First-principles data

chalcopyrite zinc silicon phosphide (I$\bar{4}$2d), neutral Si antisite on the Zn site, 32-atom cell | PBEsol | calculated widest gap near the Fermi level 0.778 eV | calculated gap between filled and empty levels 0.000 eV; vs measured: ZnSiP2 (chalcopyrite, I-42d): band gap 2.1 eV (earlier experiments on single crystals)
cubic BaSnO3 (Pm-3m), F substituting for O, 1 in 24 | LDA | calculated widest gap near the Fermi level 0.807 eV | calculated gap between filled and empty levels 0.000 eV; vs measured: undoped BaSnO3 (perovskite, Pm-3m): band gap 3.1 eV
θ-alumina, neutral F in an interstitial position, 30-atom cell | r²SCAN+D3(BJ)-ATM | calculated widest gap near the Fermi level 5.132 eV | calculated gap between filled and empty levels 0.000 eV; vs measured: undoped Al2O3 (θ, C2/m): band gap 7.4 eV
Mg$_{2}$TiGeO$_{6}$ (R3) | PBE | calculated widest gap near the Fermi level 3.213 eV | calculated gap between filled and empty levels 3.213 eV
coesite (silica), neutral missing O atom (site 3 of 5), 24-atom cell | HSE06@PBE | calculated widest gap near the Fermi level 5.714 eV | calculated gap between filled and empty levels 5.714 eV; vs measured: undoped SiO2 (quartz, P3121): band gap 9.0 eV (approximate)
Al$_{3}$InPAs$_{3}$ (Pm), Zn on the Al site (next to 4 As), 1 in 12 | PBE | calculated widest gap near the Fermi level 1.204 eV | calculated gap between filled and empty levels 0.000 eV
MgV$_{2}$O$_{6}$ (magnesium metavanadate) (C2/m) | r²SCAN | calculated widest gap near the Fermi level 2.887 eV | calculated gap between filled and empty levels 2.887 eV
MgCdZn2O4 (P3m1) | LDA | calculated widest gap near the Fermi level 0.247 eV | calculated gap between filled and empty levels 0.247 eV